Computed values

We ran DFT-r2SCAN on the (331) Pt2TiLi surface (space group Fm-3m) and found that its specific surface energy is 1.5 J m-2.
We ran DFT-r2SCAN on the (110) Al2ZnBeAs2Te2 surface (space group P-42_1m) and found that its specific surface energy is 0.6 J m-2.
We ran DFT-r2SCAN on the (10-13) Zr5U4C9 surface (space group P-31m) and found that its specific surface energy is 2.3 J m-2.
When the (001) AlAg2Zr2Li surface (space group P4/mmm) is calculated with DFT-r2SCAN, the specific surface energy is 0.8 J m-2.
We ran DFT-r2SCAN on the (001) ZrSiSb surface (space group P4/nmm) and found that its work function is 4.9 eV.
We ran DFT-r2SCAN on MgY2NSe2F (space group P-1) and found that its bulk modulus B0 is 80 GPa.
When the (01-11) KNa2InP2O8 surface (space group P-3) is calculated with band alignment in G0W0 (on r2SCAN's bands) (remark: about 1.2 eV more on a face of like energy; a learned potential puts a cut that couldn't be used 0.07 J/m² lower), the IP (G0W0, most stable surface) is 7.80 eV and the G0W0 electron affinity of the most stable surface is 0.54 eV.
When the (001) Sr5Tl4O7 surface (space group P2_1/m) is calculated with DFT-r2SCAN, the E_vac − E_VBM is 5.3 eV.
When GeS2 (space group P-3m1) is calculated with r2SCAN+rVV10, the bulk modulus B0 is 41 GPa. When GeS2 (amorphous) is measured, the bulk modulus is 13.5 GPa.
When Sn4RuTe2 (space group P-3m1) is calculated with DFT-PBEsol, the shear modulus of elasticity is 15 GPa and the Young's modulus is 42 GPa.
When Ni2Si (space group P-62m) is calculated with DFT-r2SCAN, the density is 7.51 g/cc, the formation energy ΔEcp relative to the most competing phases is -42 meV atom⁻¹, the cohesive energy of the solid is 5.18 eV/atom and the total density of states (TDOS) at EF is 0.30 per eV per atom. In experiments on Ni2Si (orthorhombic, Pnma), the density is 7.23 g/cm³.
We ran r2SCAN+U on TaVO5 (space group Pnma) and found that its theoretical minimum direct energy gap is 2.60 eV.
When the (101) Be8TiGe7P16 surface (space group P-4) is calculated with DFT-r2SCAN (remark: may be polar), the specific surface energy is 1.3 J m-2.
When Al2Ru2Sr2B (space group I4/mmm) is calculated with DFT-r2SCAN, the density is 4.74 g/cc, the cohesive energy of the solid is 4.66 eV/atom and the total density of states (TDOS) at EF is 0.459 per eV per atom.
When the (001) Bi2Gd5Ba2Te5 surface (space group I4/mmm) is calculated with DFT-r2SCAN, the work function is 1.8 eV.
When K3DySc2O6 (space group I-42d) is calculated with DFT-HSE06, the formation energy per atom is -2.8 eV/atom.
We ran DFT-r2SCAN on the (115) Pt3Si surface (space group P4/nmm) and found that its r2SCAN-calculated energy of nondissociative adsorption of H2O is -0.41 eV.
We ran DFT-r2SCAN on Ca9Sb2B3O9As (space group P6_3/mcm) and found that its magnetization M is 0.0 μ_B/atom.
When the (110) BeAs2O6 surface (space group C2/c) (against: GaAs) is calculated with band alignment (HSE06, as a correction to r2SCAN+rVV10), the ΔEc relative to GaAs (HSE06, most stable surface) is -1.77 eV, the VBO for holes coming from GaAs (HSE06, most stable face) is 5.48 eV and the HSE06 limiting barrier height for carriers from GaAs is -1.77 eV.
When Mg3SiO4F2 (space group P-1) is calculated with DFT-HSE06, the V/N is 10 A^3/atom. In experiments on Mg3SiO4F2 (Pnma), the volume is 10.38 Å³/atom (296 K, diffraction).
We ran r2SCAN+U ΔSCF, scaled to measurement on YAG (Y3Al5O12) (space group Ia-3d) and found that its estimated energy of the first Ce³⁺ 4f–5d absorption band is 2.67 eV.
We ran DFT-r2SCAN on VTiCN (space group R3m) and found that its bulk modulus B0 is 274 GPa.
When AlAg2LaS4 (space group I222) is calculated with DFT-HSE06, the formation energy per atom is -1.2 eV/atom.
We ran HSEsol on Zn2OS (space group Pna21) and found that its formation energy per atom is -1.2 eV/atom.
We ran DFT-r2SCAN on SnCo2Sb (space group P-6m2) and found that its shear modulus of elasticity is 61 GPa and its Young's modulus is 155 GPa.
When YPt2B (space group P6222) is calculated with DFT-r2SCAN, the formation energy per atom is -1.1 eV/atom.
When the (101) surface of La3Si (space group Cmcm) is calculated with DFT-r2SCAN, the work function is 3.1 eV.
When Cu6BiO8 (space group R-3) is calculated with DFT-r2SCAN, the formation energy per atom is -0.7 eV/atom.
When BeLa2O4 (space group Pnma) is calculated with DFT-HSE06, the formation energy per atom is -3.3 eV/atom.
When Hf2MgN3F (space group R-3m) is calculated with DFT-HSE06, the theoretical minimum direct energy gap is 2.95 eV and the theoretical energy gap including spin-orbit interaction is 2.19 eV.
We ran DFT-HSE06 on wurtzite-derived beta-GaCuO2 and found that its theoretical minimum direct energy gap is 1.27 eV, its theoretical energy gap including spin-orbit interaction is 1.18 eV, its density is 5.71 g/cc and its formation energy ΔEcp relative to the most competing phases is 130 meV atom⁻¹. In experiments on GaCuO2 (Pna21), the band gap is 1.47 eV (powder, diffuse reflectance absorption edge). In experiments on GaCuO2 (R-3m), the density is 6.034 g/cm³ (X-ray).
We ran r2SCAN+rVV10 on CaK4I6 (space group R-3c) and found that its magnetization M is 0.0 μ_B/atom.